First-principles data

Calculations on the In-Co-Sn compound In2CoSn in F-43m with DFT-PBEsol yield an E_form of 0.46 eV atom⁻¹.
Calculations on YCuP2Se6 in P-31c with r2SCAN+D3(BJ) yield an E_form of -0.64 eV atom⁻¹.
Calculations on the Ru-Ni-Al compound RuNi4Al5 in P4/mmm (-0.75% [001] uniaxial strain) with DFT-r2SCAN yield a V/N of 12.1 Å³ per atom.
With optB88-vdW, we obtain for VTaS2Se2 in R3m (cell parameters taken from TaMoS2Se2) a net magnetic moment μ of 0.14 μB/atom.
Calculations on RuSrTeO6 in P312 with N12 yield a max. atomic spin moment ms of 1.414 μ_B.
Calculations on tungsten molybdenum selenide (WMo2Se6) in P-6m2 (+3% (0001) biaxial strain, out-of-plane dimension fixed) with DFT-r2SCAN yield an effective mass of electrons of 0.66 m_0.
With DFT-PBEsol, we obtain for O'3-sodium nickel dioxide in C2/m ((001) in-plane biaxial strain of -0.75%) a density of electronic states g(E) within roughly 0.2 eV on either side of the Fermi level of 0.255 states/eV per atom, a Fermi-surface average of vF of 1.390 10⁵ m/s, a spin polarization near the Fermi level of 88.64 %, a max. atomic spin moment ms of 0.701 μ_B, an energy difference ΔE with respect to the unstrained lattice of 1.137 meV per atom and a ⟨σ∥⟩ (tension positive) of -2.236 GPa. As measured, unstrained NaNiO2 (monoclinic Jahn-Teller distorted layered structure, C2/m) has an ordered moment of 1 μB (powder, for Ni, neutron diffraction).
With DFT-r2SCAN, we obtain for CdO in Fm-3m (+1.6% biaxial strain in the (001) plane, other dimensions held) a mean nearest-neighbour (NN) spacing of 2.362 Å, a shortest center-to-vertex distance in the O coordination polyhedron of 2.362 Å and a longest O bond length in the first coordination shell of 2.400 Å.
Calculations on the W-Co-Fe compound WCoFe6 in Fmmm with DFT-HSE06 (remark: doubtful: it relaxed to a cell whose proportions differ from the given one's by over 8%) yield a net magnetic moment μ of 2.28 μB/atom.
Calculations on indium manganese zinc fluoride (In2MnZnF6) in Fm-3m (-3% uniaxial deformation along [110], cell otherwise fixed) with DFT-PBEsol yield a mean nearest-neighbour (NN) spacing of 2.199 Å, a shortest center-to-vertex distance in the Zn coordination polyhedron of 2.021 Å and a longest Zn bond length in the first coordination shell of 2.053 Å.
With DFT-r2SCAN, we obtain for Na2FeRuO6 in R-3 (remark: doubtful) a net magnetic moment μ of 0.16 μB/atom.
Calculations on CdB2O4 in I4/m with DFT-PBEsol yield a V/N of 10.3 Å³ per atom.
Calculations on chalcopyrite copper aluminium disulphide in I-42d with sX-LDA yield a calculated Eg of 3.26 eV. When CuAlS2 (I-42d) is measured, the band gap is 3.6 eV (chalcopyrite).
Calculations on lithium gold aluminum selenide (LiAuAl2Se4) in I-42m with DFT-PBEsol yield an E_form of -0.73 eV atom⁻¹.
Calculations on Al3AsSeS2 in Cm with r2SCAN+rVV10 yield an E_form of -0.43 eV atom⁻¹.
With MS-PBEl, we obtain for titanium oxide (Ti3O) in R32 (at a pressure of 6 GPa) a density of electronic states g(E) within roughly 0.4 eV on either side of the Fermi level of 0.657 states/eV per atom.
With DFT-PBEsol, we obtain for ZnCu2GeTe4 in Ama2 (+1.5% [010] uniaxial strain) an energy difference ΔE with respect to the unstrained lattice of 1.118 meV per atom and an applied uniaxial stress (σ > 0 for tension) of 0.901 GPa.
Calculations on C12H10Cl2HgN2O4 in P-1 (at a pressure of 1 GPa) with rVV10 (remark: doubtful) yield a directionally averaged hole effective mass (harmonic mean) of 2.025 m_0.
With DFT-PBEsol, we obtain for Ti3Co4Ag in R-3m a V/N of 12.6 Å³ per atom.
Calculations on the W-Mg compound WMg6 in Fm-3m with PET-OMat-S (machine-learned potential) yield a shear modulus (VRH average) of 33.08 GPa, a Young's modulus E in the Hill approximation of 81.66 GPa, a stiffness matrix element C11 of 77.45 GPa, a stiffness matrix element C12 of 38.10 GPa, a stiffness matrix element C44 of 46.86 GPa and a Poisson's ratio (Hill) of 0.234.
With DFT-PBEsol, we obtain for Zn6STe5 in C2/m an E_form of -0.20 eV atom⁻¹.
Calculations on Co4PtPdNi2 in Cmmm (at 10 GPa) with DFT-PBEsol yield a density of electronic states g(E) within roughly 0.2 eV on either side of the Fermi level of 1.066 states/eV per atom, a spin polarization near the Fermi level of -71.04 %, a shear modulus (VRH average) of 129.6 GPa, a Young's modulus E in the Hill approximation of 336.9 GPa, a max. atomic spin moment ms of 1.746 μ_B and a Poisson's ratio (Hill) of 0.300.
Calculations on manganese iridium rhodium telluride (Mn3IrRhTe8) in Cm (at a pressure of 4 GPa) with DFT-r2SCAN (remark: doubtful: it relaxed to a cell whose proportions differ from the given one's by over 8%) yield a net magnetic moment μ of 0.86 μB/atom.
With DFT-PBEsol, we obtain for Ti2Ni7 in Fmmm (remark: without LO-TO splitting) a highest optical phonon frequency at Γ of 453 cm^-1.